Computed values

With PBE, we obtain for GaAl4PAs4 [R3m] (+2% biaxial strain in the (0001) plane, other dimensions held) a wavenumber of the lowest-lying optical phonon at the Brillouin zone centre (negative if imaginary) of 50.27 cm-1.

Measurements on BaTiO3 (P4mm) find an electronic permittivity of 5.8 (from n squared), a refractive index of 2.365 (at 546 nm) and a size of the birefringence of 0.055 (tetragonal, single crystal, at 589 nm, 298 K). Calculations on tetragonal BaTiO3 [P4mm] with PBE yield a wavenumber of the lowest-lying optical phonon at the Brillouin zone centre (negative if imaginary) of -131.3 cm-1, a mean clamped-ion dielectric constant of 5.824, a directionally averaged long-wavelength refractive index of 2.413 and a birefringence (ne − no) of -0.223.

Experimentally, Mg2Sn (Fm-3m) has a formation enthalpy of -76.57 kJ/mol, or -0.2645 eV/atom. With vdW-DF-cx, we obtain for antifluorite dimagnesium stannide [Fm-3m] a heat of formation of -0.21 eV/atom.

With PBEsol, we obtain for CuAu-ordered InGaSb2 [P-4m2] (+1.6% uniaxial strain along [100], other dimensions held) (remark: without LO-TO splitting) a highest Γ-point phonon frequency of 200 cm-1.

With CHGNet 0.3.0+D3(BJ) (machine-learned potential), we obtain for Mg3SeTe2 [P3m1] (-1% biaxial strain in the (0001) plane) an average volume per atom of 30.1 A^3/atom.

With PBE, we obtain for TaNbO5 [Pm] (at 4.5 GPa) a computed Eg (direct) of 2.598 eV.

Calculations on SnGe3S4 [C2/m] (biaxially strained by -2% in the (001) plane) with PBEsol yield an E(ε) − E(0) of 6.770 meV per atom and a mean in-plane stress σ∥ (positive = tensile) of -2.387 GPa.

Calculations on Fe4Co3Pt [Cmmm] (+2% uniaxial strain along [010], other dimensions held) with EAM (force field) yield an E(ε) − E(0) of 3.607 meV per atom and a uniaxial tensile stress (negative in compression) of 4.951 GPa.

With PBE, we obtain for intermetallic MoW [Cmmm] an average volume per atom of 16.0 A^3/atom.

Calculations on gadolinium ruthenium nickel silicide (GdRuNiSi2) [I-4m2] (+1.5% strain applied along the [001] axis) with r2SCAN yield a magnetization M of 1.45 μB per atom.

With LDA, we obtain for Zr2CN [P4/mmm] (+3% uniaxial strain along [001]) a density of states N(E) averaged over approximately EF ± 0.2 eV of 0.254 states/eV per atom, an average vF of 7.956 10⁵ m/s, an E(ε) − E(0) of 16.09 meV per atom and a uniaxial tensile stress (negative in compression) of 13.69 GPa.

With PET-OMat-S (machine-learned potential), we obtain for K3Fe2Cl7 [I4/mmm] a wavenumber of the lowest-lying optical phonon at the Brillouin zone centre (negative if imaginary) of 40.61 cm-1.

In experiments on WMoS2Se2 (alloy, P63/mmc), the optical gap is 1.74 eV (nanostructure, UV-Vis absorbance). Calculations on WMoS2Se2 [P3m1] (biaxially strained by +1% in the (0001) plane) with GFN1-xTB (tight binding) yield a computed electronic band gap of 0.89 eV.

When CuI (F-43m) is measured, the band gap is 3.12 eV. With optB88-vdW, we obtain for CuI [R3m] a computed electronic band gap of 1.13 eV.

Calculations on cadmium tin copper oxide (CdSnCuO3) [Pmm2] with MACE-MPA-0 (machine-learned potential) (remark: without LO-TO splitting) yield a highest Γ-point phonon frequency of 554 cm-1.

With rev-vdW-DF2, we obtain for PbZnSSe [Amm2] a cell parameter a of 3.661 Å, a b of 3.659 Å, a c-axis length of 14.02 Å, a D_calc of 6.782 g/cc and a mean nearest-neighbour distance of 2.629 Å.